Crystal & Space group & System & Functional & Remark & Result & expt. \\
\hline
ordered BeIn2Si0.5Ge0.5N4 & Amm2, #38 & - & r2SCAN+D3(BJ) & - & volume 12 Å³ per atom & - \\
NiZr6Si5 & Amm2, #38 & middle pair & SOGGA & doubtful: it includes the strain energy of another functional's geometry & interaction energy of the pair (negative for attraction) 0.425 eV & - \\
Ag7Pd2Ba3 & C2/m, #12 & neutral native Ag interstitial (Ag(i)), 36-atom cell & LDA & - & density of states within about 0.4 eV of the Fermi level 0.445 states/eV per atom & - \\
1T-TiS2 & P-3m1, #164 & substitutional Si on the Ti site (Si(Ti)), 1 in 9 & r2SCAN50 & - & calculated widest gap near the Fermi level 2.814 eV; calculated gap between filled and empty levels 2.814 eV & undoped TiS2 (C6 (CdI2 type), P-3m1): optical gap 0.7 eV (298 K, near-stoichiometric, slightly Ti-rich) \\
FeSO4 & Pmn2_1, #31 & - & PBEsol & not the ground state & volume 11 Å³ per atom & FeSO4 (Pnma): volume 11.81 Å³/atom (293 K, diffraction) \\
ordered Sn0.0625Si0.4375Ge0.5 & P-4m2, #115 & - & r2SCAN & - & lattice constant a 3.967 Å; lattice constant c 22.51 Å & - \\
Mn4CrNb5 & P4/mmm, #123 & (110) slab, 8.6 Å film & HSE06 & doubtful: it includes the strain energy of another functional's geometry & surface energy 1.3 J/m² & - \\
Cu4RhTi & F-43m, #216 & substitutional Hf on the Ti site (Hf(Ti)), 1 in 4 & AM05 & doubtful: it includes the strain energy of another functional's geometry & substitution energy -0.7 eV & - \\
U3Bi4 & I-43d & Sn substituting for Bi, 6.25% Sn & PBEsol & - & lattice constant a 9.202 Å; mean distance from the doped site to its 9 nearest neighbours 3.256 Å; change in volume per atom -0.451 % & - \\
NiCoBaP2 & - & (100) film, about 8 Å thick, with Sr for the outermost Ba & HSE06 & - & calculated band gap 0.0 eV & - \\
Ga2AlZn3Au3Ti3 & P-1, #2 & - & r2SCAN & - & mean distance from Al to its 12 nearest neighbours 2.802 Å & - \\
PdV & P4/nmm, #129 & - & MEAM (force field) & doubtful: it relaxed to a cell whose proportions differ from the given one's by over 8% & lowest optical phonon at the zone centre (negative if imaginary) 160.5 cm⁻¹ & - \\
Ni6CoHf2 & C2/m, #12 & - & HISS & - & density of states within about 0.2 eV of the Fermi level 0.345 states/eV per atom; spin polarisation near the Fermi level -3.50 %; largest spin moment on one atom 1.915 μB & - \\
ordered In0.25Al0.75P0.25As0.75 & P3m1, #156 & neutral Al-on-In antisite (Al(In)), 32-atom cell, from the pure elements & PBEsol & - & defect formation energy -0.8 eV & - \\
Sn2Ge3SiN8 & R3m & neutral Sn vacancy (4-fold site), 28-atom cell, from the pure elements & AM05 & doubtful: it includes the strain energy of another functional's geometry & defect formation energy 8.0 eV & - \\
NbCrSr2O6 & C2/m, #12 & - & WC & not the ground state & largest spin moment on one atom 2.541 μB & - \\
GaCrV6 & Pm-3, #200 & substitutional In on the Ga site (In(Ga)), 1 in 4 & PET-OMat-S (machine-learned potential) & - & substitution energy 1.6 eV & - \\
Au2Mg4Ca & P4_2/mnm, #136 & (001) slab, 6.7 Å film & HSE06 & doubtful: it includes the strain energy of another functional's geometry & surface energy 0.9 J/m² & - \\
Ca3ScTi2O9 & P-3m1 & - & r2SCAN & - & density 3.703 g/cm³; mean distance to the nearest neighbour 2.059 Å; lattice constant a 5.526 Å; lattice constant c 6.868 Å; mean distance from Ca to its 12 nearest neighbours 2.780 Å & - \\
FeCd4OTeSe3 & P1, #1 & - & SCAN+rVV10 & doubtful: the run may have ended in a false, metastable or unconverged electronic or spin state & density of states within about 0.4 eV of the Fermi level 0.280 states/eV per atom; spin polarisation near the Fermi level -97.12 % & - \\
Zn3Cu2 & Fdd2, #43 & (100) slab, 8.7 Å film & BEEF-vdW & doubtful: it includes the strain energy of another functional's geometry & surface energy 0.8 J/m² & - \\
AuCaSb & P6_3mc, #186 & - & r2SCAN & - & volume 25 Å³ per atom & AuCaSb (P63/mmc): volume 23.85 Å³/atom (diffraction) \\
BeZnSn2As4 & I-4 & (100) surface, 11.4 Å film & LDA & - & ionization potential 5.0 eV & - \\
Pt5RhAg3 & Fmm2, #42 & - & PBEsol & - & energy of formation 0.1 eV per atom & - \\